{"formula": "Ba2H3I", "sg": "P-3m1", "xc": "a symmetry test for piezoelectricity", "magnitude of d_33 along [001] [pC/N]": 0.0, "highest piezoelectric coupling k² for thickness-longitudinal vibration [%]": 0.0, "maximum longitudinal piezoelectric coefficient d_33 [pC/N]": 0.0, "piezoelectric coefficient e_33 along the direction of its maximum [C/m2]": 0.00, "highest longitudinal piezoelectric g constant [mV m/N]": 0, "piezoelectric d coefficient for hydrostatic loading [pC/N]": 0.0}
{"formula": "Na2LuSiO4F", "sg": "Pbcn", "xc": "a learned potential, on a structure that the potential relaxed and DFT didn't", "V_MLIP (MLIP-relaxed geometry, not DFT-relaxed) [A^3/atom]": 12.99, "ΔE_f with both energy and relaxation from an ML potential instead of DFT [eV/atom]": -3.188, "ΔE_MLIP vs. competing phases (MLIP-relaxed, not DFT-relaxed) [meV per atom]": 75}
{"formula": "K2NaCu3As2", "sg": "R-3m", "case": "temperature: 600, bands: hse06, doping: 20", "xc": "Boltzmann transport at a constant relaxation time (r²SCAN's bands fitted to HSE06's, with spin-orbit coupling)", "Seebeck coefficient at 600 K and an electron concentration of 10²⁰ cm⁻³ in the constant relaxation time approximation [uV/K]": -199, "electron m*_cond at n = 10²⁰ cm⁻³ and 600 K [mₑ]": 0.42, "Fermi surface complexity factor at 600 K for an electron concentration of 10²⁰ cm⁻³": 3.8, "maximum n-type power factor at 600 K (τ = 10 fs) [μW/(cm K²)]": 30.0, "(S²σ)_max for electron doping along the highest-PF axis (CRTA, τ = 10 fs, T = 600 K) [μW/(cm K²)]": 35.6, "thermoelectric power factor (PF) anisotropy ratio, best/worst axis, with electron doping optimized for the best axis (T = 600 K)": 1.9}
{"formula": "Al2CuKSeS3", "sg": "Ama2", "xc": "r²SCAN+rVV10", "remark": "or more", "highest hole effective mass in any crystal direction [mₑ]": 50}
{"formula": "CsAsTeO6", "sg": "P312", "xc": "r²SCAN, of the electrons alone, at long wavelengths", "optical index n": 1.714, "optical birefringence": 0.197}
{"formula": "Ti8Nd8O19Se9", "sg": "P4/mmm", "xc": "r²SCAN, of the electrons alone, at long wavelengths", "optical index n": 2.674, "optical birefringence": 0.166}
{"formula": "CsBrF6", "sg": "R-3", "xc": "DFT (r2SCAN)", "Fröhlich coupling constant for electrons": 13, "dimensionless Fröhlich parameter α (holes)": 15.56, "average energy of the polar LO modes [meV]": 32, "high-frequency relative permittivity used in polaron modelling": 2.37, "static dielectric constant ε_0 in the Fröhlich polaron model": 6.4}
{"formula": "Pt3IrLi4", "sg": "P-6m2", "xc": "DFT (PBEsol)", "resistivity ρ at 300 K [uOhm cm]": 6}
{"formula": "PdGe", "sg": "Pm-3m", "xc": "DFT (r2SCAN)", "volume per atom [A^3/atom]": 16, "experiment": "PdGe (Pnma): volume 15.75 Å³/atom (diffraction)"}
{"formula": "SmSiBO5", "sg": "P31", "xc": "DFT (r2SCAN)", "remark": "4f levels left out", "theoretical band gap [eV]": 6.1}
{"formula": "rhombohedral TiBaO3", "sg": "R3m", "xc": "DFT (r2SCAN)", "bulk modulus [GPa]": 115, "experiment": "bulk modulus 124 GPa (rhombohedral perovskite, 175 K, high-pressure neutron powder diffraction)"}
{"formula": "vacancy-ordered double perovskite HfCs2I6", "xc": "DFT (r2SCAN)", "optical permittivity ε_opt": 4.04}
{"formula": "CaHfPt2As2", "sg": "P63/mmc", "xc": "isotropic Eliashberg theory in r²SCAN", "isotropic Eliashberg T_c [K]": 0.7}
{"formula": "B2 WTa", "xc": "DFT (r2SCAN)", "volume per atom [A^3/atom]": 17}
{"formula": "PtZrGe", "sg": "Pnma", "xc": "DFT (r2SCAN)", "volume-normalized absorption cross-section of a small spherical particle in water, averaged over λ = 400–700 nm [μm² per μm³]": 11.1}
{"formula": "PbIn2Ca", "sg": "P4/mmm", "xc": "DFT (r2SCAN)", "hyperbolic bandwidth [eV]": 0.00, "chroma in the L*a*b* color space": 1, "CIELAB lightness": 91, "a* (redness/greenness)": 1, "CIELAB yellow-blue coordinate b*": 0.00, "minimum principal-axis plasma energy ħω_p,min [eV]": 7.64}
{"formula": "RhLiN", "sg": "P-6m2", "xc": "DFT (PBEsol)", "ρ [g/cm3]": 5.85, "N(E_F) [per eV per atom]": 0.46}
{"formula": "YSrS2", "sg": "P63/mmc", "xc": "DFT (r2SCAN)", "E_f [eV/atom]": -2.3}
{"formula": "Ag2YbSi2", "sg": "I4/mmm", "xc": "DFT (r2SCAN)", "E_f [eV/atom]": -0.4}
{"formula": "PaNSe", "sg": "P4/nmm", "xc": "r²SCAN+rVV10", "volume per atom [A^3/atom]": 18}
{"formula": "SnRb2O2", "sg": "P212121", "xc": "r²SCAN+rVV10", "magnetization M [μB/atom]": 0.0}
{"formula": "beta-K2SO4-type ZnCs2Cl4", "xc": "r²SCAN+rVV10", "theoretical band gap [eV]": 5.3}
{"formula": "Ga2BeSe4", "sg": "I-42m", "xc": "DFT (r2SCAN)", "magnetization M [μB/atom]": 0.0}
{"formula": "Pb2BaP2", "sg": "R-3m", "xc": "DFT (r2SCAN)", "theoretical E_g^dir [eV]": 0.24}
{"formula": "Ru2LaP2", "sg": "I4/mmm", "xc": "DFT (PBEsol)", "magnetization M [μB/atom]": 0.0}
{"formula": "Co2BeAl", "sg": "Fm-3m", "xc": "DFT (PBEsol)", "ρ [g/cm3]": 6.41, "N(E_F) [per eV per atom]": 0.50}
{"formula": "BaS2O7", "sg": "C2", "xc": "DFT (r2SCAN)", "ρ [g/cm3]": 3.68, "formation energy ΔE_cp relative to the most competing phases [meV per atom]": 27, "cohesive energy per atom [eV/atom]": 4.70}
{"formula": "AuLiTe", "sg": "F-43m", "xc": "a learned potential, quasi-harmonic to first order, on a structure that the potential relaxed and DFT didn't", "average linear thermal expansion coefficient at room temperature (machine-learning potential) [×10⁻⁶ K⁻¹]": 21.0, "MLIP-predicted mode-averaged Gruneisen parameter at room temperature": 2.25, "thermal pressure coefficient at room temperature from a machine-learning potential [MPa/K]": 4.09, "MLIP-predicted coefficient of thermal expansion α_a at room temperature [×10⁻⁶ K⁻¹]": 21.0, "MLIP-predicted axial thermal expansion coefficient α_b at room temperature [×10⁻⁶ K⁻¹]": 21.0, "axial thermal expansivity (1/c)(dc/dT) at room temperature from an ML potential [×10⁻⁶ K⁻¹]": 21.0}
{"formula": "MoSc2C2N", "sg": "P63/mmc", "xc": "PBEsol with the coupling to phonons", "electronic specific heat coefficient γ [mJ/(mol K²)]": 20.20}
{"formula": "UO3", "sg": "P-3m1", "case": "temperature: 300", "xc": "Boltzmann equation in PET-OMat, on a structure that the potential relaxed and DFT didn't", "average lattice thermal conductivity at room temperature from the Boltzmann transport equation with a machine-learned potential [W/(m K)]": 3.35, "largest eigenvalue of the κ_l tensor at room temperature (MLIP + BTE) [W/(m K)]": 4.82, "average lattice thermal conductivity without isotope scattering at room temperature from the Boltzmann transport equation with a machine-learned interatomic potential [W/(m K)]": 3.36, "mean ratio of phonon linewidth to phonon frequency at room temperature from the Boltzmann equation with MLIP force constants [%]": 4.1, "ratio of coherences' conductivity κ_C to total lattice thermal conductivity at room temperature (Boltzmann equation, machine-learned force field) [%]": 10, "4-phonon scattering normalised by total scattering for heat-transporting modes at room temperature (phonon Boltzmann equation, MLFF) [%]": 10}
{"formula": "Ac2PI", "sg": "R-3m", "xc": "linear response in PBEsol", "electron-phonon coupling constant λ": 0.25}
{"formula": "ZnCd2Te3", "sg": "Cmc21", "xc": "r²SCAN+rVV10 with independent particles and r²SCAN+rVV10's gap", "IPA optical dielectric constant": 7.74, "polarization-dependent absorption edge shift [eV]": 0.11}